[GFN1-xTB (tight binding)] pilsenite (Bi4Te3) (R-3m), -1.5% biaxial strain in the (0001) plane: elastic strain energy = 2.494 meV per atom, mean biaxial stress (tension positive) = -0.855 GPa
[DFT (r2SCAN)] RbYCr₂O₆ (P4/mmm, No. 123), moments aligned ferromagnetically: magnetic moment per atom = 0.40 μB/atom
[PET-OMat-S (machine-learned potential)] LiBiGe₂O₆ (P4/mmm, No. 123), under 6 GPa (remark: without LO-TO splitting): highest-frequency Γ mode without LO–TO splitting = 864 cm^-1
[DFT (PBE)] Ag2PtF6 (P-3m1) (remark: doubtful): lowest zone-center optical phonon frequency (negative if imaginary) = -107.1 cm^-1
[DFT (PBEsol)] MgCdCl₄, 2D sheet, -1% in-plane uniaxial strain perpendicular to the shortest lattice vector: lateral strain ε_lat (in-plane) = 0.335 %
[revPBE] Sn₂Ge₂SSe₂Te (Pm, No. 6), under 4.5 GPa (remark: doubtful: the gap is so narrow that the bands may be crossed or inverted): calculated band gap = 0.07 eV
[DFT (r2SCAN)] NaCl-type BaS: compression modulus = 44 GPa [expt.: bulk modulus = 55.1 GPa (powder, isothermal, pressure derivative assumed 5.5, static compression)]
[LAK] PbMgSe₂ (P3m1, No. 156), under 2 GPa: reciprocal of the direction-averaged inverse hole effective mass = 0.573 m0
[DFT (PBEsol)] InSi2PO8 (I-4m2): formation energy per atom = -1.76 eV/atom
[DFT (PBEsol)] HfZrSe₃Te, 2D sheet, biaxially strained in plane by +0.5%: E_vac − EF = 5.02 eV
[DFT (PBEsol)] RhCoAl2 (P4/mmm): N(E) within ~0.2 eV of EF = 0.369 states/eV per atom, mean Fermi speed = 3.478 10⁵ m/s, near-EF spin polarization = 20.13 %, maximum site-projected spin moment = 0.227 Bohr magnetons
[DFT (PBEsol)] Y3InN4 (I4/mmm): calculated direct gap Eg,dir = 0.813 eV
[DFT (r2SCAN)] wurtzite SiGe: a-axis lattice constant = 3.914 Å, lattice parameter c = 6.467 Å, crystal density = 3.899 g/cc, average nearest-neighbor distance = 2.402 Å, min. Ge–1NN distance = 2.402 Å, longest Ge bond length in the first coordination shell = 2.419 Å
[PET-OMat-S (machine-learned potential)] Hg2Cd2SeTe3 (Pmmm): lowest zone-center optical phonon frequency (negative if imaginary) = -58.81 cm^-1
[vdW-DF-C09] Ti₅AlSiC₃ (R3m, No. 160): N(E) within ~0.2 eV of EF = 0.333 states/eV per atom
[GLLB-SC] In₄Se₃S, 2D sheet: reciprocal of the direction-averaged inverse hole effective mass = 4.510 m0
[DFT (PBEsol)] WC-type NbN: N(E) within ~0.2 eV of EF = 0.119 states/eV per atom
[DFT (PBEsol)] Ge, 2D sheet: N(E) within ~0.2 eV of EF = 0.120 states/eV per atom
[PET-OMat-S (machine-learned potential)] TiPtSi₂ (Pmma, No. 51) (remark: doubtful: it relaxed to a cell whose proportions differ from the given one's by over 8%): compression modulus = 153 GPa
[DFT (PBEsol)] Cd₂In₂O₅, 2D sheet: calculated direct gap Eg,dir = 0.942 eV
[DFT (PBEsol)] LaAgW₂O₈ (C2/m, No. 12), biaxial ε∥ = -2%, (001) plane: a-axis lattice constant = 10.09 Å, b = 10.91 Å, lattice parameter c = 7.338 Å, crystal density = 7.689 g/cc, average nearest-neighbor distance = 1.926 Å, min. O–1NN distance = 1.779 Å
[DFT (PBE)] goethite (HFeO2) (Pnma), +2% biaxial strain in the (010) plane: longest H bond length in the first coordination shell = 0.987 Å, relative change in the (010) interplanar spacing = -0.941 %
[DFT (PBE)] SrPbTi₂O₆ (P4/mmm, No. 123): average volume per atom = 12.3 Å^3/atom
[PET-OMat-S (machine-learned potential)] monoclinic KCrF₃: average volume per atom = 15.5 Å^3/atom [expt.: volume = 14.55 Å³/atom (diffraction)]
[DFT (LDA)] GaTe, 2D sheet, biaxially strained in plane by +1.2%: electron affinity = 4.02 eV
[DFT (PBEsol)] FeCoMnNi (Pmmm, No. 47), under uniaxial strain of -2% in the [100] direction: a-axis lattice constant = 3.384 Å, b = 3.479 Å, lattice parameter c = 3.504 Å, crystal density = 9.195 g/cc, average nearest-neighbor distance = 2.427 Å, min. Co–1NN distance = 2.427 Å
[DFT (r2SCAN)] In₄AlP₅ (R3m, No. 160) (remark: doubtful: it includes the strain energy of another functional's geometry): formation energy per atom = -0.42 eV/atom
[DFT (r2SCAN)] GdN (Fm-3m), at 8 GPa: N(E) within ~0.2 eV of EF = 0.034 states/eV per atom, near-EF spin polarization = 99.47 %, maximum site-projected spin moment = 6.791 Bohr magnetons [expt.: GdN (Fm-3m): ordered moment = 7 μB (film, 79.4 nm, for Gd, SQUID saturation magnetisation)]
[DFT (PBE)] MnFeNi₆ (P4/mmm, No. 123), biaxial ε∥ = +1.5%, (100) plane (remark: doubtful): relative change in the (100) interplanar spacing = -1.739 %
[DFT (PBEsol)] Sn₆S₅Se (P3̄m1, No. 164), in the Pb₆S₅Se lattice: average nearest-neighbor distance = 2.961 Å, Sn-site bond length averaged over the 6 nearest neighbours = 2.968 Å
[MACE-MPA-0 (machine-learned potential)] Sc₂GaAl₃N₆ (Cm, No. 8): shear modulus (VRH average) = 70.24 GPa, Hill Young's modulus EH = 182.9 GPa, Poisson's ratio (Voigt–Reuss–Hill average) = 0.302, longitudinal wave speed cL in a polycrystal = 8.140 km/s, transverse acoustic velocity vT in polycrystalline form = 4.337 km/s, θD from elastic constants = 629.6 K
[PBE+D3(BJ)] Al₂SeS (P6̄m2, No. 187), under 4 GPa: volume change = -8.865 %